Simulation summary

crystal	space group	case	functional	volume [Å³/atom]	expt.
cubic perovskite rubidium calcium fluoride	-	-	DFT-LDA	16.5	volume = 17.56 Å³/atom (diffraction)
Ge5N8Si	R-3m	(10-10)-plane biaxial strain: -2%	MACE-MPA-0 (machine-learned potential)	9.6	-
rock-salt tantalum carbide	-	-	r2SCAN meta-GGA	11.1	volume = 11.04 Å³/atom (diffraction)
GaInN4Sc2	Cmmm	-	GGA-PBE	11.6	-